First-principles data

When TlIn3PAs3 (Amm2) is calculated with GFN1-xTB (tight binding) (remark: without LO-TO splitting), the top zone-centre optical mode is 313 cm⁻¹. We ran DFT-PBE on fluorite-type magnesium difluoride (-1% axial strain in the [110] direction) (remark: without LO-TO splitting) and found that its top zone-centre optical mode is 387 cm⁻¹. When unstrained MgF2 (P42/mnm) is measured, the highest zone-centre phonon is 515 cm⁻¹ (polarized Raman scattering at room temperature). When MoTiBi2O8 (C2, no. 5) is calculated with PET-MAD-S 1.6 (machine-learned potential) (remark: without LO-TO splitting), the top zone-centre optical mode is 822 cm⁻¹. When Sb2Se2Te (R3m, no. 160) is calculated with PBE+D3(BJ) (remark: without LO-TO splitting), the top zone-centre optical mode is 191 cm⁻¹. We ran PET-OMat-S (machine-learned potential) on GaRu3 (I4/mmm, no. 139) (remark: without LO-TO splitting) and found that its top zone-centre optical mode is 232 cm⁻¹. When LiAgS2 (Pnnm) is calculated with PET-OMAD-S (machine-learned potential) (remark: without LO-TO splitting), the top zone-centre optical mode is 326 cm⁻¹. When BiLiCs2Cl6 (P4/mmm, no. 123) is calculated with DFT-PBEsol (remark: without LO-TO splitting), the top zone-centre optical mode is 256 cm⁻¹. We ran PET-OMat-S (machine-learned potential) on Gd2Ru3Fe3Si4 (P2/m) (remark: without LO-TO splitting) and found that its top zone-centre optical mode is 442 cm⁻¹. We ran PET-MAD-S 1.6 (machine-learned potential) on GeNb3C3Sn (Pm, no. 6) (remark: without LO-TO splitting) and found that its top zone-centre optical mode is 734 cm⁻¹. We ran DFT-PBEsol on a 2D sheet of CuTe2I (remark: without LO-TO splitting) and found that its top zone-centre optical mode is 182 cm⁻¹. We ran PET-OMat-S (machine-learned potential) on tantalum monophosphide (P-6m2, no. 187) ((0001) biaxial strain, ε = -1.2%) (remark: without LO-TO splitting) and found that its top zone-centre optical mode is 367 cm⁻¹. As measured, unstrained TaP (I41md) has a highest zone-centre phonon of 411 cm⁻¹ (single crystal, Raman at room temperature). When rock-salt ZrN (Fm-3m) is calculated with PET-OMat-S (machine-learned potential) (remark: without LO-TO splitting), the top zone-centre optical mode is 462 cm⁻¹. We ran SevenNet-l3i5 (machine-learned potential) on Ag2Na (Fd-3m, no. 227) (remark: without LO-TO splitting) and found that its top zone-centre optical mode is 183 cm⁻¹. We ran DFT-PBEsol on marcasite-type osmium diphosphide (remark: without LO-TO splitting) and found that its top zone-centre optical mode is 537 cm⁻¹. We ran DFT-PBE on ScGa5N6 (P3m1, no. 156) (at the lattice parameters of Ga5AlN6) (remark: without LO-TO splitting) and found that its top zone-centre optical mode is 748 cm⁻¹. We ran PET-MAD-S 1.6 (machine-learned potential) on ZrNbMo2 (P2/m) (remark: without LO-TO splitting) and found that its top zone-centre optical mode is 235 cm⁻¹. When wurtzite gallium monoarsenide (P6_3mc, no. 186) is calculated with DFT-PBE (remark: without LO-TO splitting), the top zone-centre optical mode is 254 cm⁻¹. In the lab, GaAs (P63mc) shows a highest zone-centre phonon of 267 cm⁻¹ (nanostructure, Raman scattering at room temperature). We ran MACE-MPA-0+D3(BJ) (machine-learned potential) on AuLi3O2 (R-3c, no. 167) (remark: without LO-TO splitting) and found that its top zone-centre optical mode is 655 cm⁻¹. We ran DFT (LDA) on 4H-germanium (remark: without LO-TO splitting) and found that its top zone-centre optical mode is 297 cm⁻¹. When Ge (diamond, Fd-3m) is measured, the highest zone-centre phonon is 300.6 cm⁻¹ (Raman). We ran PET-OMat-S (machine-learned potential) on MoHf3N4 (Cmmm, no. 65) (remark: without LO-TO splitting) and found that its top zone-centre optical mode is 544 cm⁻¹. When Fe3Mn (Pmm2, no. 25) is calculated with PW91 (remark: without LO-TO splitting), the top zone-centre optical mode is 283 cm⁻¹. When CoB (Cmcm) (-1.2% uniaxial strain along [100]) is calculated with PET-OMat-S (machine-learned potential) (remark: without LO-TO splitting), the top zone-centre optical mode is 668 cm⁻¹. We ran PET-OMat-S (machine-learned potential) on InGaP2 (P3m1) (-0.8% biaxial strain in the (0001) plane) (remark: without LO-TO splitting) and found that its top zone-centre optical mode is 342 cm⁻¹. Experiment gives unstrained InGaP2 (alloy, F-43m) a highest zone-centre phonon of 372 cm⁻¹ (infrared transmission). When TiHfSi (P63/mmc) (-1.2% biaxial strain in the (0001) plane) is calculated with DFT-PBEsol (remark: without LO-TO splitting), the top zone-centre optical mode is 368 cm⁻¹. When indium monophosphide (-1% axial strain in the [111] direction) is calculated with PET-MAD-S 1.6+D3(BJ) (machine-learned potential) (remark: without LO-TO splitting), the top zone-centre optical mode is 300 cm⁻¹. Experimentally, unstrained InP (zincblende, F-43m) has a highest zone-centre phonon of 308.2 cm⁻¹ (4.2 K, quoted from earlier work). We ran SevenNet-0 (machine-learned potential) on AuRbC2N2 (R-3, no. 148) (remark: without LO-TO splitting) and found that its top zone-centre optical mode is 2147 cm⁻¹. When Au4C3 (R-3m) is calculated with PET-OMat-S (machine-learned potential) (remark: doubtful: it relaxed to a cell whose proportions differ from the given one's by over 8%; without LO-TO splitting), the top zone-centre optical mode is 498 cm⁻¹. When LaYLu2O6 (P4/mmm) is calculated with MACE-MPA-0 (machine-learned potential) (remark: without LO-TO splitting), the top zone-centre optical mode is 787 cm⁻¹. When Al6Cu2Ru (P-3m1, no. 164) is calculated with PET-OMat-S (machine-learned potential) (remark: without LO-TO splitting), the top zone-centre optical mode is 299 cm⁻¹. When magnesium aluminium oxide (R3m, no. 160) ((0001) biaxial strain, ε = -1.5%) is calculated with DFT-PBE (remark: without LO-TO splitting), the top zone-centre optical mode is 774 cm⁻¹. In experiments on unstrained MgAl2O4 (cubic spinel, Fd-3m), the highest zone-centre phonon is 782 cm⁻¹ (single crystal, Raman spectroscopy). We ran DFT-PBE on t-hafnium(IV) oxide (at 5 gigapascals) (remark: without LO-TO splitting) and found that its top zone-centre optical mode is 674 cm⁻¹. In the lab, HfO2 (P21/c) at ambient pressure shows a highest zone-centre phonon of 773 cm⁻¹ (Raman scattering). When Al2NP (P3m1, no. 156) ((0001) biaxial strain, ε = +2.4%) is calculated with DFT-PBE (remark: without LO-TO splitting), the top zone-centre optical mode is 621 cm⁻¹.